DFT results

- Cu2SnGeO6 (R3): MACE-MPA-0 (machine-learned potential) minimum optical phonon frequency ω_min at the Γ point (imaginary modes negative) 109.9 cm^-1
- ordered Cd0.5Mg0.5Br2, two-dimensional crystal: DFT-PBE electron effective mass m* 0.39 m₀
- Mg2PCl (R3m), +2.4% biaxial strain in the (0001) plane: DFT-PBE minimum optical phonon frequency ω_min at the Γ point (imaginary modes negative) 74.49 cm^-1
- ordered Hg0.5Zn0.5S (P3m1), +0.8% biaxial strain in the (0001) plane: DFT (LDA) theoretical lowest direct band-gap energy E_dir 0.154 eV
- hcp Zn (P63/mmc), +2.25% biaxial strain in the (11-20) plane: DFT (LDA) (remark: without LO-TO splitting) highest optical phonon frequency at Γ 142 cm^-1 [lab value: unstrained Zn (hcp, P63/mmc): highest zone-centre phonon 4.57 THz (80 K, Γ3+ mode)]
- ordered Si0.5Ge0.5O2 (I41md), +2% uniaxial strain along [001]: PBEsol+D3(BJ) strain energy 5.302 meV/atom, uniaxial stress (tension positive) 9.894 GPa
- ScSbSe2Te, two-dimensional crystal: PET-OMat-S (machine-learned potential) minimum optical phonon frequency ω_min at the Γ point (imaginary modes negative) 50.82 cm^-1
- TiS (P-6m2), +1% uniaxial strain along [0001]: DFT-PBEsol mean transverse strain ε_trans -0.295 %
- CuTi (Amm2): DFT-PBE N(E) within ~0.2 eV of EF 1.051 states/eV per atom
- ordered Ti0.5Zr0.5Si2 (Amm2), on the lattice of TiVSi4: DFT (LDA) theoretical band gap Eg 0.00 eV
- Pb3ZnTe4 (Cmmm): DFT-r2SCAN E_f -0.39 eV/atom
- MoSTe (R3m), -2.4% biaxial strain in the (0001) plane: r²SCAN+D3(BJ) out-of-plane strain ε⊥ for the (0001) orientation 1.512 %
- LiNbO3-type magnesium metasilicate: MACE-MPA-0 (machine-learned potential) volume 8.7 Å³ per atom [lab value: MgSiO3 (Pbca): volume 10.39 Å³/atom (diffraction)]
- ScKO2 (R-3m): MACE-MPA-0 (machine-learned potential) volume 14.1 Å³ per atom
- LiAgH2O2 (Pm), at 4 GPa: PET-OMat-S (machine-learned potential) volume 9.8 Å³ per atom
- SnRbCsClI5 (Imm2): DFT-PBEsol (remark: doubtful: the gap is so narrow that the bands may be crossed or inverted) theoretical band gap Eg 0.13 eV